First-principles data

Crystal & Space group & Case & Method & Remark & Result & measured \\
\hline
Si₇C & No. 25 & uniaxial strain ε = -0.8% along [100] & r2SCAN & - & E_strain 0.594 meV per atom; uniaxial tensile stress (negative in compression) -1.302 GPa & - \\
Ag2CdSiSeTe3 & Cm & - & LDA & doubtful: the gap is so narrow that the bands may be inverted & electron effective mass 0.06 m_e & - \\
ZrVBr₆ & No. 162 & pressure: 3 GPa & vdW-DF2 & - & mean atomic volume 28.5 Å³ per atom & - \\
Cs₂KCuF₆ & No. 225 & ε_biax = -1.6% in the (111) plane & HSE06 & without LO-TO splitting & highest phonon wavenumber at q = 0 (without LO–TO splitting) 499 1/cm & - \\
LaN2 & C2/c & - & PBEsol & - & lowest zone-centre optic mode frequency (negative when imaginary) 107.2 1/cm; e-ph coupling constant 0.412; electronic MFP λe (T = 300 K) 5.838 nm & - \\
CuAuC8N6 & Cm & - & LDA & doubtful & mh* (harmonic average over directions) 2.436 m_e & - \\
HfTi₅N₆ & No. 187 & - & HSE06 & - & mean atomic volume 9.7 Å³ per atom & - \\
BaCaMo4O8 & Amm2 & - & r2SCAN & - & density 6.881 g/cm^3; average nearest-neighbor distance 2.113 angstrom; unit cell dimension a 10.21 angstrom; b 3.368 angstrom; cell length c 9.677 angstrom; Ca–neighbour distance averaged over the 6 closest atoms 2.455 angstrom & - \\
ScSnIO6 & P312 & +1.2% biaxial strain in the (0001) plane & PET-OMat-S (machine-learned potential) & - & E_strain 2.936 meV per atom; mean in-plane stress σ∥ (positive = tensile) 2.643 GPa & - \\
MgAgZn & No. 187 & - & PET-MAD-S 1.6 (machine-learned potential) & - & mean atomic volume 17.3 Å³ per atom & - \\
In₂PtAg & No. 123 & - & r2SCAN & doubtful & mean Fermi velocity ⟨vF⟩ 9.987 10⁵ m/s & - \\
ordered Zr₀.₂₅Ti₀.₇₅S₂ & No. 166 & - & PBEsol & doubtful: the cell and its end members may not have kept one structure & formation energy referenced to the Fd3̄m phases of TiS₂ and ZrS₂ 10.21 meV per atom & - \\
SbP₅ & No. 8 & - & HSE06+D3(BJ) & - & calculated minimum direct band gap 0.832 eV & - \\
Sr4SnS5 & R-3m & - & HSE06 & - & lowest zone-centre optic mode frequency (negative when imaginary) 14.93 1/cm & - \\
SrGeP2O8 & C2/m & +1% uniaxial strain along [010] & PBEsol & - & mean atomic volume 12.2 Å³ per atom & unstrained SrGeP2O8 (C2/c): volume = 12.17 Å³/atom (293 K, diffraction) \\
Gd₃RbNa₂S₆ & No. 12 & - & PBEsol & - & average Na-site bond length (6 nearest neighbors) 3.047 angstrom & - \\